Benchmark for alpha-tetragonal B

Volume
- calculated, r2SCAN meta-GGA: 7.7 Å³/atom
- measured: 8.12 Å³/atom (297 K, diffraction)
- measured: 7.68 Å³/atom (diffraction)

Density
- calculated, r2SCAN meta-GGA: 2.33 g/cm³
- measured: 2.31 g/cm³ (α-tetragonal, possibly impurity-stabilised)